Simulation summary

- LuScSb (I4/mmm, no. 139): PBEsol+SOC density of states within about 0.2 eV of the Fermi level 1.244 states/eV per atom
- La2GaAl2Sn (P-6m2): LAK density of states within about 0.2 eV of the Fermi level 0.371 states/eV per atom
- Sc₅Ag₄Sn (P4/mmm, no. 123), at the lattice parameters of Sc₅Ag₄Al: WC (remark: doubtful: the average over energy may be far from the value at the Fermi level itself, and can even change the other way) density of states within about 0.2 eV of the Fermi level 0.904 states/eV per atom
- Sr2Os4GeP3 (Amm2): r²SCAN density of states within about 0.2 eV of the Fermi level 0.377 states/eV per atom
- AgCu (P4/mmm): HSE density of states within about 0.2 eV of the Fermi level 0.225 states/eV per atom
- Ta₃W (Immm, no. 71), applied [100]–[010] shear of +3.6%: HSE density of states within about 0.2 eV of the Fermi level 0.748 states/eV per atom, mean Fermi velocity 5.647 10⁵ m/s, energy relative to the unstrained cell 4.662 meV/atom, shear stress 2.306 GPa
- La3GeN (Pm-3m): PBEsol+SOC density of states within about 0.2 eV of the Fermi level 0.620 states/eV per atom
- Zr₃W₂ (I4/mmm, no. 139), uniaxial ε_[001] = +1.6%, ε⊥ = 0: BLYP density of states within about 0.2 eV of the Fermi level 1.471 states/eV per atom
- Zr₂PdCu₃Al₂ (P3m1, no. 156): r2SCAN+rVV10 density of states within about 0.2 eV of the Fermi level 0.365 states/eV per atom
- silver oxide (R3̄m, no. 166), +2.4% equibiaxial strain in (0001): vdW-DF2 density of states within about 0.2 eV of the Fermi level 0.731 states/eV per atom, energy relative to the unstrained cell 1.815 meV/atom, mean in-plane stress, positive in tension 0.968 GPa
- Mn3Pd3Pt2Ni2 (P4mm): TM (remark: doubtful) density of states within about 0.2 eV of the Fermi level 0.970 states/eV per atom
- hcp nickel, uniaxially strained by -1.5% along [0001]: r²SCAN density of states within about 0.2 eV of the Fermi level 1.915 states/eV per atom, mean Fermi velocity 2.247 10⁵ m/s, spin polarisation near the Fermi level -85.58 %, largest spin moment on one atom 0.761 μB [experiment: unstrained Ni (Fm-3m): ordered moment = 0.6 μB (for Ni, reduced to saturation at 0 K)]
- La3Mg4Lu (P4/mmm), +2.25% biaxial strain in the (001) plane: GGA-PBEsol density of states within about 0.2 eV of the Fermi level 1.025 states/eV per atom, energy relative to the unstrained cell 3.664 meV/atom, mean in-plane stress, positive in tension 0.828 GPa
- Ti₂NbVSi₄ (Pmmm, no. 47), -1.5% equibiaxial strain in (010): OFR2 density of states within about 0.2 eV of the Fermi level 0.483 states/eV per atom, energy relative to the unstrained cell 7.165 meV/atom, mean in-plane stress, positive in tension -5.607 GPa
- Sr2PtCu (P63/mmc): r2SCAN+SOC density of states within about 0.2 eV of the Fermi level 0.669 states/eV per atom
- Ti₃AsO₂ (P3̄m1, no. 164): r²SCAN density of states within about 0.2 eV of the Fermi level 0.785 states/eV per atom
- NbTi3P2 (I4mm): optB88-vdW (remark: doubtful: the average over energy may be far from the value at the Fermi level itself, and can even change the other way) density of states within about 0.2 eV of the Fermi level 0.665 states/eV per atom
- TcCuF6 (R-3), on the lattice of TcAgF6: GGA-PBEsol (remark: doubtful: the average over energy may be far from the value at the Fermi level itself, and can even change the other way) density of states within about 0.2 eV of the Fermi level 1.846 states/eV per atom
- Nb₃SnGe₅ (C2, no. 5): GGA-PBEsol density of states within about 0.2 eV of the Fermi level 0.432 states/eV per atom
- Ti4NbCo5 (P4/mmm): WC density of states within about 0.2 eV of the Fermi level 0.994 states/eV per atom, spin polarisation near the Fermi level 9.20 %, largest spin moment on one atom 0.695 μB
- A15 Ta₃Au, uniaxially strained by +2.4% along [110]: r²SCAN density of states within about 0.2 eV of the Fermi level 1.341 states/eV per atom, energy relative to the unstrained cell 4.167 meV/atom, uniaxial stress, positive in tension 3.560 GPa
- RuPdSi (P4/nmm, no. 129): DFT-LDA density of states within about 0.2 eV of the Fermi level 0.989 states/eV per atom
- ZrNi3Ge2Si2 (Pm), +1.8% shear strain between [010] and [100]: GGA-PBEsol density of states within about 0.2 eV of the Fermi level 0.424 states/eV per atom, energy relative to the unstrained cell 0.847 meV/atom, shear stress 1.104 GPa
- HfTe (P4/nmm, no. 129), +2.4% equibiaxial strain in (001): HISS density of states within about 0.2 eV of the Fermi level 0.517 states/eV per atom, mean Fermi velocity 3.074 10⁵ m/s